formula & space group & case & functional & remark & result & measured \\
\hline
ordered HgSe₀.₇₅S₀.₂₅ & Cm, monoclinic & - & rev-vdW-DF2 & - & strong optical absorption onset E_onset at 10 μm⁻¹ 1.937 eV; RI at 589 nm 4.286; imaginary part of the refractive index at 589 nm 0.800; RI at 193 nm 0.980; imaginary part of the refractive index at 193 nm 1.722 & - \\
CN₆O & Pnma, orthorhombic & at 2 GPa & HSE06+D3(BJ) & - & strong optical absorption onset E_onset at 10 μm⁻¹ 4.823 eV; R(589 nm) 10.54 %; RI at 589 nm 1.961; imaginary part of the refractive index at 589 nm 0.000; RI at 193 nm 1.127; imaginary part of the refractive index at 193 nm 0.546 & - \\
Ag₃AlGa₂S₆ & P31m, trigonal & P31m atomic arrangement with 33% mixed pairs & r²SCAN & - & strong optical absorption onset E_onset at 10 μm⁻¹ 2.489 eV; R(589 nm) 28.96 %; RI at 589 nm 3.316; imaginary part of the refractive index at 589 nm 0.206; RI at 193 nm 2.399; imaginary part of the refractive index at 193 nm 1.896 & - \\
LaNa₃Te₃ & R3̄, rhombohedral & - & HSE & - & strong optical absorption onset E_onset at 10 μm⁻¹ 3.327 eV; R(589 nm) 17.78 %; RI at 589 nm 2.458; imaginary part of the refractive index at 589 nm 0.000; RI at 193 nm 1.516; imaginary part of the refractive index at 193 nm 1.916 & - \\
ordered Ir₂Te₁.₂₅S₁.₇₅ & P1, triclinic & +1.2% isotropic strain within the (001) plane & r²SCAN & - & strong optical absorption onset E_onset at 10 μm⁻¹ 1.078 eV; R(589 nm) 49.29 %; RI at 589 nm 4.329; imaginary part of the refractive index at 589 nm 2.397; RI at 193 nm 1.770; imaginary part of the refractive index at 193 nm 2.122 & - \\
γ-TeO₂ & - & ε = +2% along [001], all other strain components zero & HSE & doubtful: a control may not isolate what it is meant to, or may not be quite as described & strong optical absorption onset E_onset at 10 μm⁻¹ 4.710 eV & - \\
PbTiO3 & R3c & - & r²SCAN & - & strong optical absorption onset E_onset at 10 μm⁻¹ 3.551 eV; R(589 nm) 22.22 %; RI at 589 nm 2.783; imaginary part of the refractive index at 589 nm 0.000; RI at 193 nm 2.562; imaginary part of the refractive index at 193 nm 1.595 & PbTiO3 (P4mm): refractive index 2.668 (ceramic, at 633 nm, 300 K, ellipsometry) \\
cubic perovskite RbCdF₃ & - & - & MS-B86bl & - & strong optical absorption onset E_onset at 10 μm⁻¹ 5.505 eV; R(589 nm) 4.200 %; RI at 589 nm 1.516; imaginary part of the refractive index at 589 nm 0.000; RI at 193 nm 1.751; imaginary part of the refractive index at 193 nm 0.408 & - \\
Mg₂Ga₂O₅ & P6₃/mmc, hexagonal & - & RS-DDH & - & strong optical absorption onset E_onset at 10 μm⁻¹ 5.671 eV; R(589 nm) 7.276 %; RI at 589 nm 1.739; imaginary part of the refractive index at 589 nm 0.000; RI at 193 nm 1.953; imaginary part of the refractive index at 193 nm 0.234 & - \\
BeCu₂GeS₄ & I4̄, tetragonal & -1.5% isotropic strain within the (001) plane & GW (G₀W₀@r2SCAN) & - & strong optical absorption onset E_onset at 10 μm⁻¹ 2.649 eV; R(589 nm) 25.33 %; RI at 589 nm 3.026; imaginary part of the refractive index at 589 nm 0.005; RI at 193 nm 2.542; imaginary part of the refractive index at 193 nm 1.748 & - \\
zinc-blende MgSe & F4̄3m, cubic & +1.5% isotropic strain within the (001) plane & HSE & - & strong optical absorption onset E_onset at 10 μm⁻¹ 4.774 eV; R(589 nm) 13.09 %; RI at 589 nm 2.134; imaginary part of the refractive index at 589 nm 0.000; RI at 193 nm 2.909; imaginary part of the refractive index at 193 nm 1.706 & unstrained MgSe (phase not stated): refractive index 2.42 (at 589 nm) \\
MgZnC & P4₂22, tetragonal & - & r²SCAN & - & strong optical absorption onset E_onset at 10 μm⁻¹ 2.192 eV; R(589 nm) 31.08 %; RI at 589 nm 3.462; imaginary part of the refractive index at 589 nm 0.428; RI at 193 nm 2.254; imaginary part of the refractive index at 193 nm 2.400 & - \\
MgC₂ & P4₂/mnm, tetragonal & +1.6% isotropic strain within the (001) plane & MS2 & - & strong optical absorption onset E_onset at 10 μm⁻¹ 4.756 eV; R(589 nm) 13.77 %; RI at 589 nm 2.180; imaginary part of the refractive index at 589 nm 0.000; RI at 193 nm 2.374; imaginary part of the refractive index at 193 nm 1.958 & - \\
As4GeS8 & F-43m & - & DFT-LDA & - & strong optical absorption onset E_onset at 10 μm⁻¹ 1.601 eV; R(589 nm) 40.37 %; RI at 589 nm 4.359; imaginary part of the refractive index at 589 nm 0.720; RI at 193 nm 1.278; imaginary part of the refractive index at 193 nm 2.229 & - \\
Na4Y2ScInS8 & C2/m & - & r²SCAN & - & strong optical absorption onset E_onset at 10 μm⁻¹ 3.037 eV; R(589 nm) 19.23 %; RI at 589 nm 2.560; imaginary part of the refractive index at 589 nm 0.060; RI at 193 nm 2.379; imaginary part of the refractive index at 193 nm 1.610 & - \\
SrCuSF & P4/nmm & -3.6% uniaxial strain along [001] & HSE & - & strong optical absorption onset E_onset at 10 μm⁻¹ 3.835 eV; R(589 nm) 14.39 %; RI at 589 nm 2.223; imaginary part of the refractive index at 589 nm 0.000; RI at 193 nm 2.265; imaginary part of the refractive index at 193 nm 1.146 & - \\